{"compound": "Ge5Si2C", "space_group": "Cmm2", "system": "at p = 12 GPa", "method": "r2SCAN", "atomic volume [Å3/atom]": 17.0}
{"compound": "YZnSbO", "space_group": "R-3m", "method": "PBEsol", "lowest ω_opt(Γ) (< 0 if imaginary) [cm-1]": 45.75}
{"compound": "Zr2P2O", "space_group": "C2/m", "system": "-3% biaxial strain in the (100) plane", "method": "r2SCAN", "lowest ω_opt(Γ) (< 0 if imaginary) [cm-1]": 109.3}
{"compound": "CdGe4Te5", "space_group": "I4/mmm", "method": "WC", "calculated E_gap [eV]": 0.00}
{"compound": "TaSb2", "space_group": "I4/mmm", "method": "r2SCAN", "density [g/cm3]": 10.97, "mean nearest-neighbour (NN) spacing [Å]": 2.980, "a [Å]": 3.668, "cell parameter along the c axis [Å]": 9.547, "average distance from the Ta site to its 10 nearest neighbors [Å]": 3.049}
{"compound": "Cs3KRb2Au3I3", "space_group": "Cm", "method": "LDA", "remark": "doubtful: it includes the strain energy of another functional's geometry", "formation enthalpy [eV/atom]": -0.88}
{"compound": "V2NSb", "space_group": "P63/mmc", "method": "LDA", "density of states within about 0.2 eV of the Fermi energy [states/eV per atom]": 1.119}
{"compound": "MnRu2Sb", "space_group": "Fm-3m", "method": "r2SCAN+rVV10", "formation enthalpy [eV/atom]": -0.27}
{"compound": "Ti2Ni3", "space_group": "C2/m", "method": "PBEsol", "atomic volume [Å3/atom]": 12.3}
{"compound": "InGaAlVAs4", "space_group": "Pm", "method": "B1WC", "net magnetization [Bohr magnetons per atom]": 0.25}
{"compound": "Mg2Cd5STe6", "space_group": "R3m", "method": "PET-MAD-S 1.6 (machine-learned potential)", "atomic volume [Å3/atom]": 33.2}
{"compound": "TiMoNbIr", "space_group": "F-43m", "method": "SevenNet-0 (machine-learned potential)", "remark": "without LO-TO splitting", "highest-frequency Γ mode without LO–TO splitting [cm-1]": 184}
{"compound": "ScGaAl2N4", "space_group": "Pmm2", "system": "ε_biax = +1% in the (001) plane", "method": "r2SCAN", "atomic volume [Å3/atom]": 11.7}
{"compound": "Zr5Co", "space_group": "P4/mmm", "method": "EAM (force field)", "incompressibility [GPa]": 103}
{"compound": "beta-BaZrF6", "method": "PET-OMat-S (machine-learned potential)", "atomic volume [Å3/atom]": 15.6, "experiment": "volume 15.02 Å³/atom (293 K, diffraction)"}
{"compound": "BiSb3Te4S2", "space_group": "Pm", "method": "HSE06+D3(BJ)", "calculated E_gap [eV]": 0.25}